DFT results

BaTa2As2O11 (space group R-3m), -1.2% biaxial strain in the (11-20) plane | r2SCAN (remark: without LO-TO splitting) | ω_max(Γ): 1077 1/cm
ordered PtS1.5Te0.5 (space group P3m1) | r2SCAN (remark: doubtful: it includes the strain energy of another functional's geometry) | E_f: -0.4 eV/atom
Ti3Ta2NbCu3Ru3 (space group Cmm2) | PET-OMat-S (machine-learned potential) | E_f: -0.2 eV/atom
K2Zn2AsSb (space group P-6m2) | PET-OMat-S (machine-learned potential) | bulk modulus B0: 27 GPa
FeSi-type RuGe, -1% strain applied along the [001] axis | PET-OMat-S (machine-learned potential) | lowest optical phonon frequency at Γ (imaginary shown as negative): 103.4 1/cm
Hf2ZrTe3S2Se (space group Cm) | optB88-vdW | volume: 28 Å^3/atom
NiAlGe (space group F-43m), +2.4% strain applied along the [110] axis | HSE06 | volume: 15 Å^3/atom
HfMnAu4 (space group C2/m), applied [010]–[100] shear of +1.5% | HISS | DOS within ~0.2 eV of EF: 0.253 states/eV per atom | degree of spin polarisation around EF: 15.40 % | max. atomic spin moment ms: 4.614 μ_B | E(ε) − E(0): 0.987 meV/atom | shear stress: 1.187 GPa
Rh2PtGa (space group P4/mmm) | r2SCAN+SOC | DOS within ~0.2 eV of EF: 0.740 states/eV per atom | average vF: 4.033 10⁵ m/s
Y2ScNiCu2Al3 (space group Amm2) | vdW-DF3-opt2 | calculated band gap: 0.0 eV
CaRuRhAs2 (space group I-4m2) | HSE06 | elastic constant C33: 121.5 GPa | elastic constant C44: 53.46 GPa | Poisson's ratio νH in the Hill approximation: 0.257 | polycrystalline longitudinal elastic wave velocity vl: 5.109 km/s | transverse sound velocity vt of the polycrystalline aggregate: 2.921 km/s | Debye temperature (elastic): 370.9 K
InCrO2 (space group R-3m) | r2SCAN | a: 3.000 Å | lattice constant c: 19.50 Å | density ρ: 6.519 g/cm³ | mean nearest-neighbour (NN) spacing: 2.062 Å | shortest center-to-vertex distance in the In coordination polyhedron: 2.251 Å | longest In bond length in the first coordination shell: 2.251 Å
Li2PtIn (space group F-43m) | r2SCAN | electron-phonon coupling strength λ: 0.412 | electronic mean free path at room temperature: 11.20 nm
rock-salt TaC (space group Fm-3m) | SevenNet-0 (machine-learned potential) | volume: 11 Å^3/atom [measured: volume 11.04 Å³/atom (diffraction)]
TaPtAl (space group F-43m), lattice fixed to that of TaPtGa | PBEsol | calculated band gap: 0.6 eV
SnSi6C (space group P3m1), at 15 GPa | HSE06 | volume: 17 Å^3/atom